First-principles data

We ran SevenNet-0+D3(BJ) (machine-learned potential) on trigonal ZrP₂O₆F₂ (No. 164) and found that its volume per atom is 13.7 Å³ per atom. We ran HSE06 on reidite (ZrSiO₄) (No. 88) (+1.5% isotropic strain within the (110) plane) and found that its lattice constant c is 10.65 angstrom, its mass density is 5.088 g cm⁻³, its mean nearest-neighbour (NN) spacing is 1.732 angstrom, its minimum first-shell distance around O is 1.650 angstrom, its maximum distance from O to its first-shell neighbors is 1.658 angstrom and its ε_zz (z normal to the (110) plane) is -1.033 %. In the lab, unstrained ZrSiO4 (I41/a) shows a = 4.738, c = 10.506 Å. In the lab, unstrained ZrSiO4 (reidite, scheelite type, I41/a) shows a density of 5.16 g/cm³. We ran PBEsol on B4 ZnO (sheared by +1.5% between the [112̄0] and [11̄00] axes) and found that its calculated lowest direct bandgap is 0.704 eV. As measured, unstrained ZnO (P63mc) has a band gap of 3.24 eV (powder, diffuse reflectance). We ran HSE06 on rhombohedral intermetallic Au₃CoSn₃ (No. 148) and found that its mean density of states in a window of roughly ±0.4 eV centred on E_F is 0.328 states/eV per atom, its spin polarisation in the vicinity of the Fermi level is -4.50 % and its largest local magnetic moment (spin contribution) is 2.030 Bohr magnetons. We ran SCC-DFTB+LJ (tight binding) on n-butane (C₄H₁₀) and found that its calculated lowest direct bandgap is 13.19 eV. We ran r2SCAN on RbAlI4O12 (C2) (remark: doubtful) and found that its electron effective mass m* is 2.71 m₀. When trigonal HfCr₃Al₂C₂ (hafnium chromium aluminum carbide) (No. 156) is calculated with r2SCAN, the mean density of states in a window of roughly ±0.2 eV centred on E_F is 0.577 states/eV per atom, the isotropic shear modulus μ (Hill approximation) is 130.0 GPa, the E_VRH is 314.4 GPa, the elastic stiffness c11 is 346.2 GPa, the elastic stiffness c12 is 83.00 GPa and the elastic stiffness c13 is 110.9 GPa. When orthorhombic AlGa₄P₂As₃ (No. 44) is calculated with PET-MAD-S 1.6 (machine-learned potential), the enthalpy of formation is -0.51 eV atom⁻¹.